Simulation summary

- Cu, P = 1.5 GPa: MACE-MPA-0 (machine-learned potential) volume 11.9 Å³ per atom; vs observed: Cu (Fm-3m) at ambient pressure: volume 11.81 Å³/atom (diffraction)